First-principles data

Q: What does HSE06 hybrid DFT give for Ba2AlTe4 [P21/m]?
A: The density of states within about 0.4 eV of the Fermi level is 0.061 states/eV per atom.

Task: estimate the OFR2 result for Ir2Si3 [P-3m1].
Answer: density of states within about 0.2 eV of the Fermi level 0.226 states/eV per atom

Task: estimate the HSE06 hybrid DFT result for SrMgS₂O₈ [R3̄].
Answer: computed band gap 8.2 eV

Q: What does GGA-PBEsol give for Ba₂Zn₂OSe₂F₂ [I4/mmm]?
A: The energy of formation is -2.2 eV/atom.

Q: What does PET-OMAD-S+D3(BJ) (machine-learned potential) give for AgHgPSe₄ [Pc]?
A: The bulk modulus is 47 GPa.

Measurements on unstrained TiN (Fm-3m) find a volume of 9.49 Å³/atom (diffraction).
Q: What does MEAM (force field) give for rock-salt TiN [Fm-3m] (+2.4% biaxial strain in the (111) plane)?
A: The volume is 10 Å³/atom.

Task: estimate the r2SCAN meta-GGA result for Pb₂CdSnSe₄ [R3̄m].
Answer: lattice constant a 4.252 Å, lattice constant c 41.68 Å, density 7.338 g/cm³ and mean distance to the nearest neighbour 2.976 Å

Task: estimate the GGA-PBEsol result for WRu₂Ag [Ama2] (on the lattice of WRu2Ir).
Answer: phonon-limited resistivity at 300 K 37 μΩ cm

Task: estimate the PET-OMAD-S (machine-learned potential) result for In2SnPb [I-4m2] (remark: doubtful: it relaxed to a cell whose proportions differ from the given one's by over 8%; without LO-TO splitting).
Answer: top optical phonon 93 cm-1

Q: What does r2SCAN meta-GGA give for CuInGa₄Se₈ [P4̄2m]?
A: The energy of formation is -0.7 eV/atom.

Q: What does GGA-PBEsol give for Pb3ZrTi2O9 [P4mm] (remark: doubtful: it relaxed to a cell whose proportions differ from the given one's by over 8%)?
A: The energy of formation is -2.4 eV/atom.

Q: What does GGA-PBEsol give for InHHfF₆ [P1]?
A: The volume is 18 Å³/atom.

Task: estimate the HSE06 hybrid DFT result for Ta3In [P4/mmm].
Answer: computed band gap 0.0 eV

Task: estimate the r2SCAN meta-GGA result for Cd₆S₄TeSe [Cm].
Answer: density 5.096 g/cm³, mean distance to the nearest neighbour 2.579 Å, lattice constant a 7.386 Å, lattice constant b 12.81 Å, lattice constant c 6.951 Å and β of the conventional cell 90.00 °

Task: estimate the HISS result for Hf₂Ta₂Al₃ [P6/mmm].
Answer: computed band gap 0.0 eV

Q: What does r2SCAN+D3(BJ) give for Nb₅Ga [P2/m]?
A: The energy of formation is -0.2 eV/atom.